First-principles data

We ran DFT-PBEsol on Ba₆SrCa₂Zn₃ (space group Cmm2) (remark: doubtful: it relaxed to a cell whose proportions differ from the given one's by over 8%) and found that its bulk modulus is 15 GPa.
When ordered Al₀.₂₅In₀.₇₅Se (space group Pm3̄m) is calculated with DFT-PBEsol, the bulk modulus is 63 GPa.
We ran DFT-PBEsol on Ca2MgSe3 (space group Immm) and found that its bulk modulus is 55 GPa.
When Nb₄AuAlC₂ (space group P6̄m2) is calculated with DFT-PBEsol, the bulk modulus is 200 GPa.
We ran GAM on K₂CsOBr (space group P4/mmm) and found that its bulk modulus is 17 GPa.
We ran PET-OMat-S (machine-learned potential) on Nb₃Mo₃RuCu (space group Pmm2) and found that its bulk modulus is 204 GPa.
When RbTlSn₂Cl₆ (space group R3) is calculated with DFT-PBEsol, the bulk modulus is 12 GPa.
When Zn₄SnSb (space group P4/mmm) is calculated with DFT-PBEsol, the bulk modulus is 59 GPa.
We ran DFT-PBEsol on ZrTiWSi₆ (space group P2) and found that its bulk modulus is 172 GPa.
We ran DFT (r2SCAN) on Sc₂MoB₆ (space group P6/mmm) and found that its bulk modulus is 234 GPa.
We ran PET-OMat-S (machine-learned potential) on TaNb₃AsBi₃ (space group Pmm2) and found that its bulk modulus is 118 GPa.
We ran PET-OMat-S (machine-learned potential) on Fe₂CoGe (space group P4/mmm) and found that its bulk modulus is 151 GPa.
When zirconium oxide (ZrO₂) (space group P4₂/nmc) (10 GPa) is calculated with DFT (r2SCAN), the bulk modulus is 242 GPa. Experiment gives ZrO2 (P21/c) at ambient pressure a bulk modulus of 187 GPa (single crystal, average of single-crystal elastic constants from Brillouin scattering).
We ran DFT-PBEsol on HfAgNiAl (space group P63mc) and found that its bulk modulus is 148 GPa.
We ran PET-OMat-S (machine-learned potential) on La₅Al (space group Cmmm) and found that its bulk modulus is 29 GPa.
We ran DFT-PBEsol on CaCo₂O₆ (space group P3̄1m) and found that its bulk modulus is 120 GPa.